With DFT (PBEsol), we obtain for AlZnScO4 in R3m a formation energy of -2.55 eV/atom. With PBE+D3(BJ), we obtain for a neutral In vacancy in InAl3N4 in P3m1 (32-atom cell, from the pure elements) (remark: doubtful: it includes the strain energy of another functional's geometry) a formation energy of 5.47 eV. Calculations on neutral O(i) in spinel zinc thioaluminate (cell size N_atoms = 28) with PBE0@PBE yield a calculated widest gap near the Fermi level of 3.616 eV and a calculated gap between filled and empty levels of 3.616 eV. Experimentally, undoped ZnAl2S4 (spinel, Fd-3m) has a band gap of 3.42 eV. Calculations on S(Se) in 2H-tungsten diselenide in P63/mmc (1 out of 16) with PBE0@PBE yield a calculated widest gap near the Fermi level of 1.985 eV and a calculated gap between filled and empty levels of 1.985 eV. As measured, WSe2 (P63/mmc) has a band gap of 1.2 eV (n-type). With DFT-LDA, we obtain for the (100) surface of SnSi2 in I-4m2 (8.2 Å thick hydrogen-passivated film) a calculated band gap of 0.75 eV. With DFT-LDA, we obtain for neutral v(Mo) in MoTaS2Se2 in P-6m2 (cell size N_atoms = 24) a density of states within about 0.4 eV of the Fermi level of 0.667 states/eV per atom. With PBE+D3(BJ), we obtain for a 2D sheet of ordered GaTe0.25Se0.75 in Cm (layer count 2) a calculated smallest direct gap of 1.300 eV. Calculations on VTiHf2O8 in Pm with PBEsol0 (remark: doubtful) yield a calculated widest gap near the Fermi level of 3.455 eV. With PBE+D3(BJ), we obtain for a neutral As vacancy (6-fold site) in Sb4As3Br3 in P-1 (40-atom cell) a density of states within about 0.4 eV of the Fermi level of 0.175 states/eV per atom. Calculations on the (100) surface of Al3AuLa in I4mm (thickness t = 4.4 Å) with PET-OMAD-S (machine-learned potential) yield a surface energy of 1.16 J/m2. With PW91, we obtain for the (111) surface of antifluorite potassium sulphide (thickness t = 4.3 Å) a calculated band gap of 1.79 eV. Calculations on Sb(Sn) in PtSnS2Se2 in P3m1 (1 out of 4) with DFT (PBE) (remark: doubtful: it includes the strain energy of another functional's geometry) yield a substitution energy of 0.77 eV. Calculations on ordered MoTe0.5S1.5 in Cm with PET-OMat-S+D3(BJ) (machine-learned potential) yield a lowest optical phonon at the zone centre (negative if imaginary) of 29.32 cm⁻¹. Calculations on neutral Cu(i) in tetragonal scheelite KO4I (cell size N_atoms = 24) with mBJ yield a net spin moment of the cell of 1 μB and a largest spin moment on one atom of 0.739 μB. With DFT (PBE), we obtain for the (001) surface of SrI2 in Pnma (12.8 Å film) a calculated smallest direct gap of 3.370 eV. Calculations on half-Heusler BiNiY in F-43m with DFT (PBEsol) yield a lattice constant a of 6.385 Å. As measured, it has a = 6.41 Å (half-Heusler (MgAgAs type), single crystal, X-ray diffraction). With DFT (PBE), we obtain for a (001) film of In (about 12 Å thick, with Fe for the outermost In) a spin polarisation near the Fermi level of -51.63 % and a largest spin moment on one atom of 2.360 μB. With DFT (PBE), we obtain for the (110) surface of TaZrC2 in P4/mmm (thickness t = 9.2 Å) a work function of 3.44 eV. With PBE+D3, we obtain for a 2D sheet of Al6Te2SSe3 a calculated widest gap near the Fermi level of 2.009 eV and a calculated gap between filled and empty levels of 2.009 eV. Calculations on the (100) surface of tetragonal rutile tin dioxide (thickness t = 9.6 Å) with PW91 yield an electron affinity of 6.73 eV. Experiment gives SnO2 (P42/mnm) an electron affinity of 4.3 eV. Calculations on Ga2InScO6 in P-3m1 with DFT (PBE) yield a calculated smallest direct gap of 2.350 eV. With LAK, we obtain for the (010) surface of Al2InGa3Sb6 in Cm (13.1 Å film) (remark: doubtful: it includes the strain energy of another functional's geometry) a surface energy of 0.59 J/m2. With PBE+D3(BJ), we obtain for Cd substituting for Ga in InGaSe2 in R3m (1 in 7) a lattice constant a of 3.932 Å, a lattice constant c of 23.99 Å, a mean distance from the doped site to its 4 nearest neighbours of 2.683 Å and a change in volume per atom of 0.425 %. Calculations on GaInO3 in R32 with PBEsol+D3(BJ) yield a volume of 11.0 Å³/atom. Measurements on GaInO3 (P63/mmc) find a volume of 11.42 Å³/atom (diffraction).